Calculated properties

crystal	symmetry	system	functional	remark	result	measured
CdCN$_2$	R$\bar{3}$m	-	DFT (r2SCAN)	-	average lattice thermal conductivity at room temperature 7.190 W/(m·K); lattice thermal conductivity perpendicular to the c axis at room temperature 6.278 W/(m·K); c-axis phonon thermal conductivity κ$_{ph}$ at room temperature 9.013 W/(m·K); isotopically pure lattice thermal conductivity κ$_{pure}$ at room temperature, averaged over x, y and z 7.252 W/(m·K)	-
Sr$_2$Mg$_2$SiGe	P4mm	uniaxial strain ε = -2.25% along [110]	DFT (r2SCAN)	-	cell volume per atom 25.7 Å3/atom	-
Pd$_4$Ni	I4/mmm	-	MACE-MPA-0 (machine-learned potential)	-	K$_0$ 156 GPa	-
Zn$_2$CdTe$_3$	Cmc2$_1$	-	Stillinger-Weber (force field)	-	Hill-averaged shear modulus G$_H$ 20.17 GPa; Hill-averaged Young's modulus 53.16 GPa; Hill-averaged Poisson ratio 0.318; polycrystalline longitudinal sound velocity 3.625 km/s; polycrystalline transverse sound velocity 1.873 km/s; Debye temperature from elastic wave velocities 200.6 K	-
TiO	P$\bar{6}$2m	(10$\bar{1}$0) in-plane biaxial strain of -0.8%	PET-MAD-S 1.6 (machine-learned potential)	without LO-TO splitting	highest-frequency Γ mode without LO–TO splitting 600 1/cm	-
CsNO3	R3m	-	hybrid DFT (HSE06)	-	formation energy per atom -1.01 eV per atom	CsNO3 (P31): formation enthalpy = -121.14 kcal/mol, or -1.0506 eV/atom (298 K)
CsSrH2F	P4/mmm	on the lattice of CsCaH2F	DFT (r2SCAN)	-	lowest Γ-point phonon frequency excluding acoustic modes (imaginary reported as negative) -37.35 1/cm; average high-frequency dielectric constant 2.989; directionally averaged long-wavelength refractive index 1.729; birefringence Δn (n$_e$ − n$_o$) 0.003	-
Li3LuSc2Te6	P-31m	-	DFT (r2SCAN)	-	cell volume per atom 26.6 Å3/atom	-
Co$_4$GeSi	P4/mmm	-	AM05	-	magnetic moment 0.19 μ_B/atom	-
RhScAl$_2$S$_6$	R$\bar{3}$	-	r²SCAN+D3(BJ)	-	average high-frequency dielectric constant 9.906; directionally averaged long-wavelength refractive index 3.147	-
MgZnCd2Te4	Cm	-1.5% biaxial strain in the (010) plane	DFT (LDA)	-	ΔE vs. the undeformed cell 3.114 meV per atom; mean in-plane stress σ$_∥$ (positive = tensile) -1.071 GPa	-
SrCrO4	I41/amd	-	DFT (r2SCAN)	-	mass per unit volume 3.618 g/cm³; avg. NN distance r$_{NN}$ 1.804 Å; unit-cell edge length a 7.559 Å; length of lattice vector c 6.543 Å; ⟨d⟩ from the Sr site to its 8 NNs 2.582 Å	SrCrO4 (monoclinic, P21/c): density = 3.895 g/cm³ (288 K)
geikielite (MgTiO3)	R-3	-1.5% uniaxial strain along [0001]	PET-MAD-S 1.6 (machine-learned potential)	-	cell volume per atom 10.1 Å3/atom	unstrained MgTiO3 (R-3): volume = 10.25 Å³/atom (diffraction)
In2Al4P3As3	P3m1	-2% biaxial strain in the (0001) plane	hybrid DFT (HSE06)	-	lowest Γ-point phonon frequency excluding acoustic modes (imaginary reported as negative) 36.93 1/cm	-
CuBi$_2$CrO$_6$	C2/m	-	r²SCAN+rVV10	-	magnetic moment 0.30 μ_B/atom	-
Cs$_2$SrCaCl$_6$	Fm$\bar{3}$m	-	DFT (LDA)	-	cell volume per atom 31.1 Å3/atom	-